We ran LDA on TiBi$_2$PbO$_6$ (space group R3) and found that its harmonic average of the effective mass of holes over crystal directions is 1.076 mₑ. When InSc$_5$N$_6$ (space group P2/m) (+2% strain applied along the [010] axis) is calculated with r2SCAN, the lowest optical-branch frequency at the BZ center (negative for an imaginary mode) is 122.0 cm-1. When TaCu$_3$As$_2$I$_2$ (space group Cmm2) (at a pressure of 1.5 GPa) is calculated with PET-MAD-S 1.6 (machine-learned potential), the lowest optical-branch frequency at the BZ center (negative for an imaginary mode) is 52.50 cm-1. When SnNbPb$_2$O$_6$ (space group P4/mmm) (at a pressure of 15 GPa) is calculated with PBE, the density of states within about 0.2 eV of the Fermi energy is 0.379 states/eV per atom. When SnO$_2$ (space group P3$_1$21) is calculated with SevenNet-l3i5 (machine-learned potential), the volume is 18 Å³/atom. When SnO2 (P42/mnm) is measured, the volume is 11.91 Å³/atom (diffraction). When BiPSe4 (space group Cmcm) is calculated with r2SCAN, the length of lattice vector a is 9.169 Å, the unit-cell parameter b is 8.053 Å, the c is 10.13 Å, the density ρ is 4.938 g/cm³ and the mean NN distance is 2.292 Å. When NiSi2 (space group Fm-3m) (-1.6% biaxial strain in the (110) plane) is calculated with PBEsol, the calculated E$_{gap}$ is 0.0 eV. When cubic TiSrO$_3$ (space group Pm$\bar{3}$m) is calculated with GW (G₀W₀@PBE), the calculated E$_{gap}$ is 3.3 eV. Experiment gives it a band gap of 3.27 eV (perovskite). We ran r2SCAN on Ti$_2$CGe MAX phase (space group P6$_3$/mmc) and found that its density of states within about 0.2 eV of the Fermi energy is 0.392 states/eV per atom. We ran r2SCAN on FeCoPtNi (space group Pmmm) and found that its net magnetic moment μ is 1.5 μB/atom. In the lab, FeCoPtNi (alloy, Fm-3m) shows a saturation moment per atom of 1.452 μB (50 K, isothermal magnetization). We ran PBE on Co$_6$Mn$_6$Y (space group C2/m) and found that its formation energy from the elements is 0.0 eV/atom. We ran HSE06+D3(BJ)-ATM on cubic SrCl$_2$ (+1% biaxial strain parallel to (001)) and found that its calculated lowest direct bandgap is 6.748 eV. In the lab, unstrained SrCl2 (Fm-3m) shows a band gap of 7.5 eV (Cl K and L2). When PbSn$_2$P$_2$ (space group P$\bar{4}$m2) is calculated with vdW-DF-cx (remark: doubtful), the density of states within about 0.2 eV of the Fermi energy is 0.485 states/eV per atom. We ran PET-MAD-S 1.6 (machine-learned potential) on Al$_4$ScInN$_6$ (space group P3m1) and found that its volume is 12 Å³/atom. We ran AM05 on B2 GaCo (space group Pm$\bar{3}$m) (-3.6% strain applied along the [110] axis) and found that its density of states within about 0.2 eV of the Fermi energy is 0.526 states/eV per atom, its average electron speed at the Fermi level is 3.390 10⁵ m/s, its elastic strain energy is 5.890 meV per atom and its uniaxial stress (tension positive) is -5.070 GPa. We ran PBE+D3(BJ) on Bi$_2$Te (space group P$\bar{3}$m1) and found that its density ρ is 9.003 g/cm³, its mean NN distance is 3.113 Å, its length of lattice vector a is 4.368 Å, its c is 24.36 Å and its mean distance between the Te site and its first-shell neighbors is 3.223 Å.